1. monoclinic Pb₂V₃O₉ in #9: hybrid DFT (HSE06) calculated Eg^dir 2.97 eV, calculated fundamental gap including spin–orbit effects 2.95 eV
2. monoclinic Tl₃Pr₂AcS₆ in #12: hybrid DFT (HSE06) (remark: 4f levels left out) calculated Eg^dir 2.86 eV, calculated fundamental gap including spin–orbit effects 2.37 eV, calculated SOC-corrected minimum direct gap 2.73 eV
3. tetragonal CaGeSe₂ in #123: hybrid DFT (HSE06) calculated Eg^dir 0.79 eV, calculated fundamental gap including spin–orbit effects 0.74 eV
4. monoclinic KAm₂F₈ in #12: hybrid DFT (HSE06) calculated Eg^dir 0.22 eV
5. monoclinic CsAgCdCl₄ in #11: r2SCAN+rVV10 calculated Eg^dir 2.87 eV
6. orthorhombic NpO(PO₄) in #62: DFT (r2SCAN) calculated Eg^dir 1.18 eV, calculated fundamental gap including spin–orbit effects 0.83 eV
7. C16H15NO4 in P-1: r2SCAN+rVV10 calculated Eg^dir 2.11 eV
8. tetragonal C₈H₂₄MnN₂Se₁₀Sn₄ in #82: hybrid DFT (HSE06) calculated Eg^dir 2.12 eV, calculated fundamental gap including spin–orbit effects 2.12 eV
9. Ca3Ce2TiP6 in C2/m: hybrid DFT (HSE06) calculated Eg^dir 1.17 eV, calculated fundamental gap including spin–orbit effects 0.57 eV
10. orthorhombic KCe₂Se₄ in #74: hybrid DFT (HSE06) calculated Eg^dir 1.70 eV
11. triclinic TlCu₂PdCl₈ in #2: hybrid DFT (HSE06) calculated Eg^dir 0.90 eV, calculated fundamental gap including spin–orbit effects 0.88 eV
12. rhombohedral CuFe₂(PO₄)₃ in #167: hybrid DFT (HSE06) calculated Eg^dir 1.09 eV
13. orthorhombic Ca₄BiNSe in #63: hybrid DFT (HSE06) calculated Eg^dir 1.78 eV, calculated fundamental gap including spin–orbit effects 1.10 eV, calculated SOC-corrected minimum direct gap 1.37 eV
14. triclinic C₄H₈MgN₂O₈S in #2: hybrid DFT (HSE06) calculated Eg^dir 4.56 eV, calculated fundamental gap including spin–orbit effects 4.54 eV
15. cubic Ba₂CdIrO₆ in #225: hybrid DFT (HSE06) calculated Eg^dir 2.16 eV
16. tetragonal Rb₂SnBr₅Cl in #107: hybrid DFT (HSE06) calculated Eg^dir 2.35 eV, calculated fundamental gap including spin–orbit effects 2.27 eV, calculated SOC-corrected minimum direct gap 2.27 eV
17. orthorhombic Ge₂SeS in #26: hybrid DFT (HSE06) calculated Eg^dir 1.61 eV, calculated fundamental gap including spin–orbit effects 1.54 eV; vs observed: Ge2SeS (alloy, Pnma): smallest direct gap = 1.38 eV (polarised absorption and photoreflectance), band gap = 1.28 eV (optical absorption)
18. tetragonal Rb₄H₂S in #141: hybrid DFT (HSE06) calculated Eg^dir 3.98 eV, calculated fundamental gap including spin–orbit effects 3.98 eV
19. BiSbTe3 in R3m: hybrid DFT (HSE06) calculated Eg^dir 0.64 eV, calculated fundamental gap including spin–orbit effects 0.06 eV, calculated SOC-corrected minimum direct gap 0.14 eV
20. trigonal Sr₄V₂O₉ in #165: hybrid DFT (HSE06) calculated Eg^dir 3.52 eV, calculated fundamental gap including spin–orbit effects 3.50 eV
21. C17H13BrN4O2 in P-1: hybrid DFT (HSE06) calculated Eg^dir 3.35 eV, calculated fundamental gap including spin–orbit effects 3.35 eV
22. GaPO4 in C2221: hybrid DFT (HSE06) calculated Eg^dir 6.63 eV, calculated fundamental gap including spin–orbit effects 6.63 eV; vs observed: GaPO4 (P3121): band gap = 7.1 eV
23. orthorhombic CsPO₃ in #62: hybrid DFT (HSE06) calculated Eg^dir 6.70 eV, calculated fundamental gap including spin–orbit effects 6.65 eV
24. monoclinic C₁₆H₁₂CdCl₂N₄O₂ in #15: hybrid DFT (HSE06) calculated Eg^dir 4.08 eV, calculated fundamental gap including spin–orbit effects 4.06 eV
25. monoclinic LiAc₂BiO₆ in #14: hybrid DFT (HSE06) calculated Eg^dir 3.86 eV, calculated fundamental gap including spin–orbit effects 3.63 eV, calculated SOC-corrected minimum direct gap 3.88 eV
26. triclinic RbTlCuBr₆ in #1: hybrid DFT (HSE06) calculated Eg^dir 2.03 eV, calculated fundamental gap including spin–orbit effects 2.01 eV
27. triclinic C₁₄H₂₆N₄ in #2: hybrid DFT (HSE06) calculated Eg^dir 3.49 eV, calculated fundamental gap including spin–orbit effects 3.37 eV
28. orthorhombic CsAuThSe₃ in #63: hybrid DFT (HSE06) calculated Eg^dir 2.50 eV, calculated fundamental gap including spin–orbit effects 2.42 eV, calculated SOC-corrected minimum direct gap 2.47 eV
29. orthorhombic KYPaS₄ in #74: hybrid DFT (HSE06) calculated Eg^dir 1.87 eV
30. monoclinic KNd(SO₄)₂·H₂O in #14: hybrid DFT (HSE06) (remark: 4f levels left out) calculated Eg^dir 7.53 eV
31. Ca4Cu3Zn2P5 in P63/mmc: hybrid DFT (HSE06) calculated Eg^dir 1.04 eV, calculated fundamental gap including spin–orbit effects 0.58 eV
32. vacancy-ordered double perovskite Rb₂TiI₆: hybrid DFT (HSE06) calculated Eg^dir 1.74 eV, calculated fundamental gap including spin–orbit effects 1.55 eV, calculated SOC-corrected minimum direct gap 1.57 eV